At the PBEsol level, orthorhombic Ir₂Sn (Pnma) shows a bulk modulus of 242 GPa.
At the PET-OMat-S (machine-learned potential) level, orthorhombic Sr₃SnH₂ (Cmcm) shows a bulk modulus of 29 GPa.
According to rVV10, Fe7Ni2 (P-3m1) has a bulk modulus of 175 GPa.
At the MACE-MPA-0 (machine-learned potential) level, orthorhombic FeMn₆Pd (Pmm2) shows a bulk modulus of 113 GPa.
According to EAM (force field), hexagonal Pd₅Pt (P-62m) (with the lattice vectors of Pd₅Ni) has a bulk modulus of 242 GPa.
At the PET-OMat-S (machine-learned potential) level, tetragonal ZrFeZn₅ (P4/mmm) shows a bulk modulus of 88 GPa.
According to PET-OMat-S (machine-learned potential), Pt6Co5Si (Cmmm) has a bulk modulus of 188 GPa.
At the PBEsol level, cubic Cs₂NaIrO₆ (Fm-3m) shows a bulk modulus of 43 GPa.
At the PET-MAD-S 1.6+D3(BJ) (machine-learned potential) level, rhombohedral InGa₂Al₃As₆ (R3) shows a bulk modulus of 67 GPa.
At the PET-OMat-S (machine-learned potential) level, rhombohedral TiNb₃Co₇Al (R3m) shows a bulk modulus of 189 GPa.
At the MACE-MPA-0 (machine-learned potential) level, Sc6Ni2Ga3Sn (I4mm) shows a bulk modulus of 80 GPa.
At the PBEsol level, tetragonal Ta₃Cu₂ (I4/mmm) shows a bulk modulus of 198 GPa.
According to MACE-MPA-0+D3(BJ) (machine-learned potential), MgZrS2 (P63/mmc) (on the lattice of MgZrSe2) has a bulk modulus of 47 GPa.
According to MACE-MPA-0 (machine-learned potential), Fe2PdNi9 (P4/mmm) has a bulk modulus of 203 GPa.
At the PET-OMat-S (machine-learned potential) level, AuNiS2 (P2/c) shows a bulk modulus of 91 GPa.
At the r2SCAN level, Au7Ge (Fm-3m) shows a bulk modulus of 140 GPa.
According to rVV10, hexagonal Nb₃VS₈ (P-6m2) has a bulk modulus of 50 GPa.
At the HISS+SOC level, Ba2Lu2O5 (P4/mmm) shows a bulk modulus of 110 GPa.
According to r2SCAN, AlB2-type tungsten diboride (P6/mmm) has a bulk modulus of 336 GPa. As measured, WB2 (P63/mmc) has a bulk modulus of 349 GPa (powder, ultrasonic).
According to PBEsol, hexagonal InCuAl₂O₄ (P-6m2) has a bulk modulus of 166 GPa.
At the PBEsol level, tetragonal PdPtLiZn (I4/mmm) shows a bulk modulus of 137 GPa.
According to PET-MAD-S 1.6+D3(BJ) (machine-learned potential), orthorhombic SnHg₃Se₂Te₂ (Cmm2) has a bulk modulus of 32 GPa.
According to r2SCAN, BaHfAs2O8 (P-3m1) (on the lattice of BaHfV2O8) has a bulk modulus of 64 GPa.
According to GFN1-xTB (tight binding), rhombohedral W₃Se₄ (R-3) has a bulk modulus of 35 GPa.
According to PBEsol, orthorhombic Pd₂Sn (Cmc2₁) has a bulk modulus of 152 GPa.
According to r2SCAN, Zr2Ti2Au (Cmmm) has a bulk modulus of 112 GPa.
According to MACE-MPA-0 (machine-learned potential), tetragonal TaNi₆Sb (P4/mmm) has a bulk modulus of 179 GPa.
According to PET-OMat-S (machine-learned potential), cubic trimanganese silicide (Mn₃Si) (Pm-3m) (with the lattice vectors of Mn₃Ge) has a bulk modulus of 207 GPa.
At the LDA level, tetragonal Pt₄CoNi₅ (P4/mmm) shows a bulk modulus of 263 GPa.
At the SevenNet-0 (machine-learned potential) level, tetragonal IrPd₈ (I4/mmm) shows a bulk modulus of 171 GPa.
At the MACE-MPA-0 (machine-learned potential) level, orthorhombic In₃GaP₂Sb₂ (Amm2) shows a bulk modulus of 50 GPa.
At the r2SCAN level, monoclinic MoPdS₄ (P2₁/c) shows a bulk modulus of 119 GPa.